Q: What does HSE03 give for intermetallic Ga5Al7 (space group C2/m, No. 12)?
A: The calculated band gap is 0.00 eV.

Task: estimate the AM05 result for a substitutional Sn impurity at the Ge site (Sn_Ge) in zirconium cobalt germanide (Zr4Co7Ge6) (space group Im-3m, No. 229) (1 in 12) (remark: doubtful: it includes the strain energy of another functional's geometry).
Answer: substitution energy 1.16 eV

Q: What does HSE06 give for intermetallic VPt2Pd6 (space group Fmmm, No. 69)?
A: The density of states within about 0.4 eV of the Fermi level is 0.700 states/eV per atom.

Q: What does PET-OMAD-S (machine-learned potential) give for AlIn5AsP3Sb2 (space group Pm, No. 6)?
A: The volume is 27.8 Å³ per atom.

Q: What does TPSSh give for silver manganese bromide (AgMnBr3) (space group C2/m, No. 12)?
A: The calculated widest gap near the Fermi level is 2.901 eV, the calculated gap between filled and empty levels is 2.901 eV and the largest spin moment on one atom is 4.515 μB.

Q: What does MS-B86bl give for a neutral vacant Hf site (Va_Hf) in intermetallic HfFe4Pt (space group F-43m, No. 216) (24-atom cell) (remark: doubtful)?
A: The net spin moment of the cell is 40.55 μB.

Q: What does rev-vdW-DF2 give for Pd3InAs (space group P1)?
A: The density of states within about 0.4 eV of the Fermi level is 0.393 states/eV per atom.

Q: What does HSE06 give for a neutral vacant Al site (Va_Al) (site 1 of 2) in ordered In0.6Al0.4P (space group Cm, No. 8) (30-atom cell)?
A: The calculated widest gap near the Fermi level is 0.967 eV and the calculated gap between filled and empty levels is 0.000 eV.
When In0.6Al0.4P (alloy, P63mc) is measured, the band gap is 2.23 eV (nanostructure, 300 K, photoluminescence).

Task: estimate the HSE06 result for the (10-10) surface of manganese zinc carbide (Mn2ZnC) (space group P6_3/mmc, No. 194) (12.2 Å film) (remark: doubtful: it includes the strain energy of another functional's geometry).
Answer: surface energy 1.57 J/m²

Task: estimate the HSE06 result for Cd substituting for Au in Hf3Ir2Au3 (space group P-62m) (1 in 9) (remark: doubtful).
Answer: density of states within about 0.4 eV of the Fermi level 0.366 states/eV per atom

Task: estimate the AM05 result for Mn substituting for Li in LiNbO2 (space group P63/mmc) (12.5% Mn).
Answer: calculated widest gap near the Fermi level 1.452 eV and calculated gap between filled and empty levels 0.000 eV

Q: What does HSE06 give for a neutral vacant Al site (Va_Al) in ordered In0.5Al0.5As0.25Sb0.75 (space group P-4m2, No. 115) (32-atom cell)?
A: The calculated widest gap near the Fermi level is 0.566 eV and the calculated gap between filled and empty levels is 0.000 eV.

Task: estimate the PBEsol+DMFT result for Na substituting for Sr in layered perovskite Sr2RuO4 (space group I4/mmm) (1 in 10).
Answer: largest lasting moment of a d shell in the paramagnet 1.538 μB and largest instantaneous moment of a d shell 2.153 μB

Q: What does GGA-PBEsol give for Ba substituting for Ta in TaB2 (space group P-3m1) (1 in 18)?
A: The substitution energy is 7.08 eV.

Task: estimate the WC result for the (11-20) surface of InHgPSe (space group R3m, No. 160) (12.6 Å film).
Answer: ionization potential 5.19 eV

Task: estimate the optB88-vdW result for a sheet of WMo4S10 (space group Cm) (2 layers).
Answer: ionization potential 5.51 eV